{"formula": "NbMo2TaS8", "sg": "P-6m2", "xc": "DFT (LDA)", "cell volume per atom [Å^3/atom]": 17.7}
{"formula": "cubic ordered BaZr0.5Hf0.5O3", "sg": "Fm-3m, no. 225", "xc": "DFT-PBEsol", "cell volume per atom [Å^3/atom]": 14.5}
{"formula": "hexagonal AlB3As4", "sg": "P-6m2, no. 187", "xc": "r2SCAN+rVV10", "cell volume per atom [Å^3/atom]": 20.9}
{"formula": "GeSiCSn", "sg": "P3m1", "xc": "PET-OMat-S (machine-learned potential)", "cell volume per atom [Å^3/atom]": 19.0}
{"formula": "triclinic ordered Ge0.5Sn0.5Si2N4", "sg": "P1, no. 1", "xc": "SevenNet-l3i5 (machine-learned potential)", "cell volume per atom [Å^3/atom]": 11.0}
{"formula": "wurtzite cadmium(II) telluride", "sg": "P6_3mc, no. 186", "case": "uniaxially strained by -1% along [0001]", "xc": "bond-order (force field)", "cell volume per atom [Å^3/atom]": 33.9, "experiment": "unstrained CdTe (F-43m): volume 34.01 Å³/atom (diffraction)"}
{"formula": "RbGeBr2I", "sg": "P4/mmm", "xc": "PBE+D3(BJ)", "cell volume per atom [Å^3/atom]": 35.4}
{"formula": "auricupride (AuCu3)", "case": "P = 8 GPa", "xc": "DFT-PBEsol", "cell volume per atom [Å^3/atom]": 12.3, "experiment": "AuCu3 (Pm-3m) at ambient pressure: volume 13.08 Å³/atom (diffraction)"}
{"formula": "monoclinic ordered Si0.5Ge2.5P4", "sg": "Pm, no. 6", "xc": "SevenNet-0 (machine-learned potential)", "cell volume per atom [Å^3/atom]": 23.2}
{"formula": "Cs2TlBiCl6", "sg": "Fm-3m", "xc": "SevenNet-l3i5 (machine-learned potential)", "cell volume per atom [Å^3/atom]": 38.8}
{"formula": "Sn4Ge3C", "sg": "P-43m", "xc": "PET-OMAD-S (machine-learned potential)", "cell volume per atom [Å^3/atom]": 24.9}
{"formula": "orthorhombic Fe2CoPt", "sg": "Immm, no. 71", "xc": "DFT-PBE", "cell volume per atom [Å^3/atom]": 12.8}
{"formula": "tetragonal ordered HgTe0.6S0.4", "sg": "I4/mmm, no. 139", "xc": "DFT-PBEsol", "cell volume per atom [Å^3/atom]": 24.8}
{"formula": "rutile germanium(IV) oxide", "sg": "P4_2/mnm, no. 136", "case": "P = 4.5 GPa", "xc": "rigid-ion Morse (force field)", "cell volume per atom [Å^3/atom]": 9.3, "experiment": "GeO2 (P42/mnm) at ambient pressure: volume 9.23 Å³/atom (diffraction)"}
{"formula": "orthorhombic PdNiGe2", "sg": "Pmn2_1, no. 31", "case": "biaxially strained by +3.6% in the (001) plane", "xc": "SevenNet-0 (machine-learned potential)", "cell volume per atom [Å^3/atom]": 15.3}
{"formula": "hexagonal Laves phase ScRu2", "case": "biaxially strained by +0.75% in the (10-10) plane", "xc": "DFT-PBEsol", "cell volume per atom [Å^3/atom]": 15.9}
{"formula": "orthorhombic Ni3AgCu2Sn2", "sg": "Cmmm, no. 65", "case": "biaxially strained by -0.8% in the (100) plane", "xc": "PET-OMat-S (machine-learned potential)", "cell volume per atom [Å^3/atom]": 14.3}
{"formula": "WMoN2", "sg": "Pmm2", "case": "-2% biaxial strain in the (100) plane", "xc": "DFT-PBE", "cell volume per atom [Å^3/atom]": 10.0}
{"formula": "hexagonal ordered Mo0.5W0.5S2", "sg": "P-6m2, no. 187", "xc": "DFT (LDA)", "cell volume per atom [Å^3/atom]": 17.0}
{"formula": "hexagonal yttrium trichloride", "sg": "P6_3/m, no. 176", "case": "uniaxially strained by -0.8% along [0001]", "xc": "DFT-r2SCAN", "cell volume per atom [Å^3/atom]": 24.2, "experiment": "unstrained YCl3 (C2/m): volume 31.05 Å³/atom (diffraction)"}
{"formula": "LuCu6Al6", "sg": "Immm", "case": "+1.6% biaxial strain in the (001) plane", "xc": "DFT-PBE", "cell volume per atom [Å^3/atom]": 14.9}
{"formula": "Mn3NiN", "sg": "Pm-3m", "case": "-1.5% uniaxial strain along [001]", "xc": "SevenNet-l3i5 (machine-learned potential)", "cell volume per atom [Å^3/atom]": 11.3, "experiment": "unstrained Mn3NiN (Pm-3m): volume 11.74 Å³/atom (diffraction)"}
{"formula": "orthorhombic PtNiSi2", "sg": "Pmn2_1, no. 31", "case": "uniaxially strained by -1.5% along [010]", "xc": "vdW-DF-cx", "cell volume per atom [Å^3/atom]": 13.7}
{"formula": "orthorhombic ordered W0.5Mo0.5Ni", "sg": "Pmm2, no. 25", "case": "biaxially strained by +0.8% in the (100) plane", "xc": "LAK", "cell volume per atom [Å^3/atom]": 13.6}